Computed values

We ran rev-vdW-DF2 on Al₃GaO₆ (R3, No. 146) and found that its theoretical band gap is 4.78 eV. When Al3GaO6 (alloy, R-3c) is measured, the band gap is 7.88 eV (film, XPS energy-loss onset).
We ran PBE0@PBE on Ga₄TeSe₃ (P3m1, No. 156) (under uniaxial strain of -1.2% in the [11-20] direction) and found that its theoretical smallest direct gap is 1.960 eV.